Calculated properties

Q: What does HSE06+D3(BJ) give for a vanadium atom occupying a Hf lattice site in HfCl2Br2 in P2/c, monoclinic (1/6 substitution) (remark: doubtful)?
A: The calculated largest energy gap near the Fermi level is 2.132 eV.

Task: estimate the HSE06 result for Ge_P in HfP2S6 in Fdd2, orthorhombic (1/8 substitution).
Answer: calculated largest energy gap near the Fermi level 2.976 eV and calculated energy of the lowest unoccupied state relative to the highest occupied state 0.000 eV

Task: estimate the r2SCAN+D3(BJ)-ATM result for P_S (site 2 of 4) in Bi5SbS4Te5 in P3m1, trigonal (25% P doping).
Answer: calculated largest energy gap near the Fermi level 0.489 eV and calculated energy of the lowest unoccupied state relative to the highest occupied state 0.000 eV

Q: What does PBEsol give for Rb_Ra in Ra2ZrSnO6 in Fm-3m, cubic (1/8 substitution)?
A: The calculated largest energy gap near the Fermi level is 3.816 eV and the calculated energy of the lowest unoccupied state relative to the highest occupied state is 0.000 eV.

Task: estimate the HSE06 result for v_Ge⁰ (site 2 of 5) in Ge13Si in R3, rhombohedral (42-site supercell).
Answer: calculated largest energy gap near the Fermi level 0.244 eV and calculated energy of the lowest unoccupied state relative to the highest occupied state 0.000 eV

Task: estimate the HSE06 result for Sb_Ti (site 2 of 3) in ordered Hf0.25Ti0.75O2 in Cm, monoclinic (1/9 substitution).
Answer: calculated largest energy gap near the Fermi level 3.859 eV, calculated energy of the lowest unoccupied state relative to the highest occupied state 0.090 eV, net μ_spin per cell 1 Bohr magnetons and largest atomic spin magnetic moment 0.186 Bohr magnetons

Task: estimate the DSH result for AlSCl in P21/m, monoclinic.
Answer: calculated largest energy gap near the Fermi level 6.418 eV and calculated energy of the lowest unoccupied state relative to the highest occupied state 6.418 eV

Q: What does HSEsol give for Mg_Hg in cinnabar mercury telluride (16.7% Mg doping)?
A: The calculated largest energy gap near the Fermi level is 1.002 eV and the calculated energy of the lowest unoccupied state relative to the highest occupied state is 1.002 eV.
Experimentally, undoped HgTe (F-43m) has a band gap of 0 eV (a semimetal, at an unstated temperature).

Task: estimate the MVS result for v_Al⁰ (next to 4 P) in Al8P6AsSb in Amm2, orthorhombic (32-site supercell).
Answer: calculated largest energy gap near the Fermi level 1.539 eV and calculated energy of the lowest unoccupied state relative to the highest occupied state 0.000 eV

Task: estimate the mBEEF result for LiYMo3O8 in P3m1, trigonal.
Answer: calculated largest energy gap near the Fermi level 1.673 eV and calculated energy of the lowest unoccupied state relative to the highest occupied state 1.673 eV

Task: estimate the r2SCAN result for S_O (site 3 of 3) in gadolinium pyrogermanate in C2/m, monoclinic (1/21 substitution).
Answer: calculated largest energy gap near the Fermi level 3.788 eV and calculated energy of the lowest unoccupied state relative to the highest occupied state 3.788 eV

Task: estimate the TM result for Co substituting for Al in MgAl2O4 in Cmcm (1 in 20) (remark: doubtful).
Answer: calculated largest energy gap near the Fermi level 1.915 eV

Q: What does DD-RSH-CAM give for triclinic double perovskite strontium magnesium molybdate?
A: The calculated largest energy gap near the Fermi level is 4.772 eV and the calculated energy of the lowest unoccupied state relative to the highest occupied state is 4.772 eV.
Experiment gives it an optical gap of 2.7 eV (at room temperature, from the onset of optical absorption).

Task: estimate the r2SCAN+rVV10 result for Ga_Cd in CsMg2Cd2As3 in Pmmm, orthorhombic (1/8 substitution).
Answer: calculated largest energy gap near the Fermi level 0.498 eV and calculated energy of the lowest unoccupied state relative to the highest occupied state 0.000 eV

Q: What does LC-ωPBE give for v_O⁰ (site 2 of 2) in Ca2Mn2O2SSe in P1, triclinic (32-site supercell)?
A: The calculated largest energy gap near the Fermi level is 7.032 eV, the calculated energy of the lowest unoccupied state relative to the highest occupied state is 7.032 eV, the net μ_spin per cell is 0.000 Bohr magnetons and the largest atomic spin magnetic moment is 4.204 Bohr magnetons.

Q: What does LDA give for v_Hf⁰ in HfSn2SiO8 in I-4m2, tetragonal (48-site supercell) (remark: doubtful: the moment doesn't fit the electron count, so bands are partly filled on this k-mesh)?
A: The calculated largest energy gap near the Fermi level is 2.043 eV and the calculated energy of the lowest unoccupied state relative to the highest occupied state is 0.000 eV.

Q: What does WC give for Mg_Zn⁰ (site 1 of 2) in MgCd4Zn2Te7 in Imm2, orthorhombic (28-site supercell)?
A: The calculated largest energy gap near the Fermi level is 1.046 eV and the calculated energy of the lowest unoccupied state relative to the highest occupied state is 1.046 eV.

Q: What does HSE06 give for P substituting for S in GdTlS2 in R-3m (7.14% P)?
A: The calculated largest energy gap near the Fermi level is 1.312 eV and the calculated energy of the lowest unoccupied state relative to the highest occupied state is 0.000 eV.

Task: estimate the GW (G0W0 from PBEsol) result for rock-salt CaO in Fm-3m.
Answer: calculated largest energy gap near the Fermi level 5.877 eV and calculated energy of the lowest unoccupied state relative to the highest occupied state 5.877 eV
In experiments on it, the band gap is 7.09 eV (rock-salt).

Task: estimate the HSE06 result for Ba3NiSb2O9 in P-3m1, trigonal.
Answer: calculated largest energy gap near the Fermi level 1.995 eV, calculated energy of the lowest unoccupied state relative to the highest occupied state 1.995 eV and largest atomic spin magnetic moment 1.759 Bohr magnetons

Task: estimate the HSE06 result for MgAl4O7 in C2/c, monoclinic.
Answer: calculated largest energy gap near the Fermi level 6.177 eV and calculated energy of the lowest unoccupied state relative to the highest occupied state 6.177 eV

Task: estimate the HSE06 result for Br substituting for O in akimotoite (MgSiO3) in R-3 (16.7% Br).
Answer: calculated largest energy gap near the Fermi level 1.516 eV, calculated energy of the lowest unoccupied state relative to the highest occupied state 1.516 eV, net μ_spin per cell 1 Bohr magnetons and largest atomic spin magnetic moment 0.124 Bohr magnetons
When undoped MgSiO3 (enstatite, Pbca) is measured, the band gap is 8.8 eV (300 K, normal-incidence specular reflectance).

Q: What does HSE06 give for v_Cs⁰ (next to 1 Br, 3 Cl and 2 H) in Cs4HCl2Br in P2/m, monoclinic (32-site supercell)?
A: The calculated largest energy gap near the Fermi level is 3.939 eV, the calculated energy of the lowest unoccupied state relative to the highest occupied state is 0.000 eV, the net μ_spin per cell is 1 Bohr magnetons and the largest atomic spin magnetic moment is 0.349 Bohr magnetons.

Q: What does rVV10 give for HfZrSSe3 in P3m1, trigonal?
A: The calculated largest energy gap near the Fermi level is 0.321 eV and the calculated energy of the lowest unoccupied state relative to the highest occupied state is 0.321 eV.